DFT results

PET-OMAD-S (machine-learned potential) gives trigonal KCu₃SSe (P3m1, trigonal) a C44 of 13.42 GPa, a Poisson's ratio ν_H in the Hill approximation of 0.247, a longitudinal sound speed in the polycrystalline material of 2.824 km s⁻¹, a transverse elastic wave velocity in the polycrystal of 1.637 km s⁻¹ and an elastic Debye temperature θ_D of 188.2 K. SevenNet-l3i5+D3(BJ) (machine-learned potential) gives trigonal CdGa₂HfO₆ (P3̄m1, trigonal) a C44 of 62.83 GPa and a Poisson's ratio ν_H in the Hill approximation of 0.354. PET-MAD-S 1.6 (machine-learned potential) predicts that trigonal Mg₃Zn₅S₇Se (P3m1, trigonal) has a C44 of 22.08 GPa, a Poisson's ratio ν_H in the Hill approximation of 0.320, a longitudinal sound speed in the polycrystalline material of 5.436 km s⁻¹, a transverse elastic wave velocity in the polycrystal of 2.797 km s⁻¹ and an elastic Debye temperature θ_D of 337.4 K. PET-OMat-S (machine-learned potential) predicts that Mg4STe3 (P3m1) has a C44 of 10.45 GPa, a Poisson's ratio ν_H in the Hill approximation of 0.353, a longitudinal sound speed in the polycrystalline material of 3.957 km s⁻¹, a transverse elastic wave velocity in the polycrystal of 1.886 km s⁻¹ and an elastic Debye temperature θ_D of 200.2 K. Stillinger-Weber (force field) predicts that HgZn4S2Te3 (R3m) has a C44 of 22.79 GPa, a Poisson's ratio ν_H in the Hill approximation of 0.344, a longitudinal sound speed in the polycrystalline material of 4.468 km s⁻¹, a transverse elastic wave velocity in the polycrystal of 2.181 km s⁻¹ and an elastic Debye temperature θ_D of 247.2 K. SevenNet-l3i5 (machine-learned potential) predicts that rhombohedral ZnSnAsSb (R3m, rhombohedral) has a C44 of 8.66 GPa, a Poisson's ratio ν_H in the Hill approximation of 0.362, a longitudinal sound speed in the polycrystalline material of 3.462 km s⁻¹, a transverse elastic wave velocity in the polycrystal of 1.612 km s⁻¹ and an elastic Debye temperature θ_D of 175.7 K. PET-OMAD-S (machine-learned potential) predicts that hexagonal Sc₃Pd₂Ga₃Si (P6̄2m, hexagonal) has a C44 of 52.17 GPa, a Poisson's ratio ν_H in the Hill approximation of 0.300, a longitudinal sound speed in the polycrystalline material of 5.131 km s⁻¹, a transverse elastic wave velocity in the polycrystal of 2.741 km s⁻¹ and an elastic Debye temperature θ_D of 355.0 K. r2SCAN meta-GGA gives zircon-type ScVO₄ (I4₁/amd, tetragonal) a C44 of 32.90 GPa, a maximum phonon frequency at Γ (simulation cell) of 938.1 cm^-1, a Poisson's ratio ν_H in the Hill approximation of 0.357, a longitudinal sound speed in the polycrystalline material of 7.893 km s⁻¹, a transverse elastic wave velocity in the polycrystal of 3.724 km s⁻¹ and an elastic Debye temperature θ_D of 547.9 K. HSE06 hybrid DFT predicts that trigonal GaSnSb (P3̄m1, trigonal) has a C44 of 27.06 GPa, a Poisson's ratio ν_H in the Hill approximation of 0.243, an empirically estimated Vickers hardness of 4.395 GPa, a longitudinal sound speed in the polycrystalline material of 3.957 km s⁻¹, a transverse elastic wave velocity in the polycrystal of 2.305 km s⁻¹ and an elastic Debye temperature θ_D of 241.4 K. HSE06 hybrid DFT gives FrPb2F5 (I4/mmm) a C44 of -1.03 GPa. PET-OMat-S (machine-learned potential) gives tetragonal MgHg₄S₃Te₂ (I4̄m2, tetragonal) a C44 of 18.59 GPa, a Poisson's ratio ν_H in the Hill approximation of 0.352, a longitudinal sound speed in the polycrystalline material of 3.063 km s⁻¹, a transverse elastic wave velocity in the polycrystal of 1.463 km s⁻¹ and an elastic Debye temperature θ_D of 157.3 K. MACE-MPA-0 (machine-learned potential) predicts that BaAuO2 (P63/mmc) has a C44 of 7.22 GPa, a Poisson's ratio ν_H in the Hill approximation of 0.359, a longitudinal sound speed in the polycrystalline material of 3.024 km s⁻¹, a transverse elastic wave velocity in the polycrystal of 1.417 km s⁻¹ and an elastic Debye temperature θ_D of 164.8 K. PET-OMAD-S (machine-learned potential) gives trigonal Te (P3₁21, trigonal) a C44 of 45.63 GPa, a Poisson's ratio ν_H in the Hill approximation of 0.187, a longitudinal sound speed in the polycrystalline material of 3.207 km s⁻¹, a transverse elastic wave velocity in the polycrystal of 1.990 km s⁻¹ and an elastic Debye temperature θ_D of 206.1 K. Experimentally, it has a C44 of 32.7 GPa (single crystal), a Poisson's ratio of 0.33 (hexagonal), a longitudinal speed of sound of 2610 m/s, a transverse speed of sound of 1.41 km/s (polycrystal, 98% dense, ultrasonic pulse-echo) and a Debye temperature of 153 K (low temperature limit). PET-MAD-S 1.6 (machine-learned potential) gives SrCuSn (P63/mmc) a C44 of 24.99 GPa, a Poisson's ratio ν_H in the Hill approximation of 0.323, a longitudinal sound speed in the polycrystalline material of 3.484 km s⁻¹, a transverse elastic wave velocity in the polycrystal of 1.782 km s⁻¹ and an elastic Debye temperature θ_D of 197.9 K. MACE-MPA-0 (machine-learned potential) gives trigonal MgZn₅S₄Se₂ (P3m1, trigonal) a C44 of 22.58 GPa, a Poisson's ratio ν_H in the Hill approximation of 0.309, a longitudinal sound speed in the polycrystalline material of 4.892 km s⁻¹, a transverse elastic wave velocity in the polycrystal of 2.572 km s⁻¹ and an elastic Debye temperature θ_D of 306.1 K. DFT (PBEsol) gives trigonal GaAl₂NP₂ (P3m1, trigonal) a C44 of 44.07 GPa, a Poisson's ratio ν_H in the Hill approximation of 0.285, an empirically estimated Vickers hardness of 7.827 GPa, a longitudinal sound speed in the polycrystalline material of 7.252 km s⁻¹, a transverse elastic wave velocity in the polycrystal of 3.978 km s⁻¹ and an elastic Debye temperature θ_D of 514.8 K. PET-OMat-S (machine-learned potential) gives tetragonal Mg₂AgAu₄ (I4/mmm, tetragonal) a C44 of 35.20 GPa, a Poisson's ratio ν_H in the Hill approximation of 0.378, a longitudinal sound speed in the polycrystalline material of 3.244 km s⁻¹, a transverse elastic wave velocity in the polycrystal of 1.437 km s⁻¹ and an elastic Debye temperature θ_D of 180.0 K. PET-OMAD-S+D3(BJ) (machine-learned potential) predicts that tetragonal ordered Sn₀.₁₂₅Si₀.₈₇₅C (P4̄m2, tetragonal) has a C44 of 193.6 GPa, a Poisson's ratio ν_H in the Hill approximation of 0.197, an empirically estimated Vickers hardness of 23.95 GPa, a longitudinal sound speed in the polycrystalline material of 10.29 km s⁻¹, a transverse elastic wave velocity in the polycrystal of 6.323 km s⁻¹ and an elastic Debye temperature θ_D of 941.0 K. DFT (PBEsol) predicts that rhombohedral ordered GeS₀.₈Se₀.₂ (R3̄m, rhombohedral) has a C44 of 74.24 GPa, a Poisson's ratio ν_H in the Hill approximation of 0.202, a longitudinal sound speed in the polycrystalline material of 5.385 km s⁻¹, a transverse elastic wave velocity in the polycrystal of 3.292 km s⁻¹ and an elastic Debye temperature θ_D of 402.1 K. HSE06 hybrid DFT predicts that cubic IrRhZnAl (F4̄3m, cubic) has a C44 of 125.3 GPa, a Poisson's ratio ν_H in the Hill approximation of 0.276, a longitudinal sound speed in the polycrystalline material of 5.623 km s⁻¹, a transverse elastic wave velocity in the polycrystal of 3.129 km s⁻¹ and an elastic Debye temperature θ_D of 438.0 K. MACE-MPA-0 (machine-learned potential) gives tetragonal Ti₅Ni₃ (P4/mmm, tetragonal) a C44 of 54.95 GPa, a Poisson's ratio ν_H in the Hill approximation of 0.373, a longitudinal sound speed in the polycrystalline material of 5.601 km s⁻¹, a transverse elastic wave velocity in the polycrystal of 2.518 km s⁻¹ and an elastic Debye temperature θ_D of 346.9 K. PET-MAD-S 1.6 (machine-learned potential) gives BaCaAu2Zn2 (P-3m1) a C44 of 17.42 GPa, a Poisson's ratio ν_H in the Hill approximation of 0.343, a longitudinal sound speed in the polycrystalline material of 2.928 km s⁻¹, a transverse elastic wave velocity in the polycrystal of 1.433 km s⁻¹ and an elastic Debye temperature θ_D of 164.7 K. MACE-MPA-0 (machine-learned potential) predicts that Mg2Zr2Zn (I4/mmm) has a C44 of 57.92 GPa, a Poisson's ratio ν_H in the Hill approximation of 0.287, a longitudinal sound speed in the polycrystalline material of 4.582 km s⁻¹, a transverse elastic wave velocity in the polycrystal of 2.504 km s⁻¹ and an elastic Debye temperature θ_D of 303.1 K. SevenNet-0 (machine-learned potential) gives hexagonal V₄ZnC₂Sb (P6̄m2, hexagonal) a C44 of 47.75 GPa, a Poisson's ratio ν_H in the Hill approximation of 0.351, a longitudinal sound speed in the polycrystalline material of 5.360 km s⁻¹, a transverse elastic wave velocity in the polycrystal of 2.570 km s⁻¹ and an elastic Debye temperature θ_D of 368.9 K. DFT (PBEsol) gives hexagonal Ba₃As₂Sb (P6̄2m, hexagonal) a C44 of 18.77 GPa, a Poisson's ratio ν_H in the Hill approximation of 0.310, a longitudinal sound speed in the polycrystalline material of 3.284 km s⁻¹, a transverse elastic wave velocity in the polycrystal of 1.724 km s⁻¹ and an elastic Debye temperature θ_D of 172.1 K. PET-OMat-S (machine-learned potential) predicts that NbRu2Cu (P4/mmm) has a C44 of 149.2 GPa, a Poisson's ratio ν_H in the Hill approximation of 0.296, a longitudinal sound speed in the polycrystalline material of 5.833 km s⁻¹, a transverse elastic wave velocity in the polycrystal of 3.140 km s⁻¹ and an elastic Debye temperature θ_D of 429.5 K. PET-OMat-S (machine-learned potential) gives tetragonal Cs₂MgSnTe₄ (I4̄2m, tetragonal) a C44 of 5.81 GPa, a Poisson's ratio ν_H in the Hill approximation of 0.273, a longitudinal sound speed in the polycrystalline material of 2.252 km s⁻¹, a transverse elastic wave velocity in the polycrystal of 1.259 km s⁻¹ and an elastic Debye temperature θ_D of 120.5 K. HISS gives tetragonal PtZn₃ (P4/mmm, tetragonal) a C44 of 52.16 GPa. PET-MAD-S 1.6 (machine-learned potential) gives rhombohedral NaAgBr₆ (R3̄, rhombohedral) (remark: doubtful: the cell is unstable against strain in DFT) a C44 of 3.22 GPa, a Poisson's ratio ν_H in the Hill approximation of 0.422, a longitudinal sound speed in the polycrystalline material of 2.291 km s⁻¹, a transverse elastic wave velocity in the polycrystal of 0.843 km s⁻¹ and an elastic Debye temperature θ_D of 92.18 K. SevenNet-0 (machine-learned potential) gives trigonal K₂RhO₂F (P3̄m1, trigonal) a C44 of 27.50 GPa, a Poisson's ratio ν_H in the Hill approximation of 0.303, a longitudinal sound speed in the polycrystalline material of 5.144 km s⁻¹, a transverse elastic wave velocity in the polycrystal of 2.737 km s⁻¹ and an elastic Debye temperature θ_D of 371.7 K. MACE-MPA-0 (machine-learned potential) predicts that rhombohedral W₄Mo₃ (R3m, rhombohedral) has a C44 of 151.2 GPa, a Poisson's ratio ν_H in the Hill approximation of 0.323, a longitudinal sound speed in the polycrystalline material of 5.867 km s⁻¹, a transverse elastic wave velocity in the polycrystal of 2.998 km s⁻¹ and an elastic Debye temperature θ_D of 397.9 K. PET-OMat-S (machine-learned potential) gives rhombohedral Li₄CuBr₅ (R3m, rhombohedral) a C44 of 6.49 GPa, a Poisson's ratio ν_H in the Hill approximation of 0.343, a longitudinal sound speed in the polycrystalline material of 3.201 km s⁻¹, a transverse elastic wave velocity in the polycrystal of 1.564 km s⁻¹ and an elastic Debye temperature θ_D of 179.2 K.